Simulation summary

* F6Li2Sn [P-31m]: HSE atomic volume 10.9 Å³/atom
* CsCu2Na4RbS4 [Cmmm]: PET-OMat-S (machine-learned potential) max. Γ phonon freq. (computed cell) 419.1 1/cm
* Al2BGa4Sb7 [R3m]: r²SCAN atomic volume 27.5 Å³/atom
* Al4InP2Sb3 [R3m]: r²SCAN (remark: without LO-TO splitting) highest phonon wavenumber at q = 0 (without LO–TO splitting) 426 1/cm
* AsMg2Ni4P3 [Amm2], +5.4% shear strain between [100] and [001]: HSE theoretical band gap 0.00 eV
* Fe2OsP8Ru [C2/m], -1% uniaxial strain along [001]: r2SCAN0 theoretical lowest direct bandgap 2.334 eV
* AsF4K [C2]: r²SCAN low-frequency dielectric constant 6.2
* Bi2CaMg3N6 [P1]: HSE theoretical band gap 1.64 eV
* Ag2PtZn [P4mm]: r2SCAN+SOC theoretical band gap 0.00 eV
* InRuSc2 [P4/mmm]: PET-MAD-S 1.6 (machine-learned potential) atomic volume 19.2 Å³/atom; vs measured: volume = 19.23 Å³/atom (293 K, diffraction)
* AuIrTi4 [P4/mmm]: MACE-MPA-0 (machine-learned potential) elastic stiffness coefficient c44 97.10 GPa, Poisson's ratio ν_H in the Hill approximation 0.323, v_L (polycrystal) 5.122 km s⁻¹, polycrystalline transverse sound velocity 2.619 km s⁻¹, Debye temperature Θ_D from the average sound velocity 345.1 K
* Li3NbO4 [I4/mmm], at 3 GPa: PET-OMAD-S (machine-learned potential) atomic volume 8.6 Å³/atom; vs measured: Li3NbO4 (C2/m) at ambient pressure: volume = 9.48 Å³/atom (300 K, diffraction)
* Au4Pd3 [I4/mmm]: SevenNet-l3i5 (machine-learned potential) elastic stiffness coefficient c44 41.26 GPa, Poisson's ratio ν_H in the Hill approximation 0.403, v_L (polycrystal) 3.307 km s⁻¹, polycrystalline transverse sound velocity 1.335 km s⁻¹, Debye temperature Θ_D from the average sound velocity 175.3 K
* HfGaAl [P4/nmm]: HSE (remark: doubtful: it includes the strain energy of another functional's geometry) ΔE_f -0.43 eV per atom
* chalcopyrite As2SnZn, -1.6% uniaxial strain along [001]: r²SCAN lowest q = 0 optical phonon frequency ν_opt (minus sign if imaginary) 65.28 1/cm
* TeSe2 [C2], -1.6% uniaxial strain along [010]: rVV10 (remark: doubtful: it relaxed to a cell whose proportions differ from the given one's by over 8%) lowest q = 0 optical phonon frequency ν_opt (minus sign if imaginary) 96.65 1/cm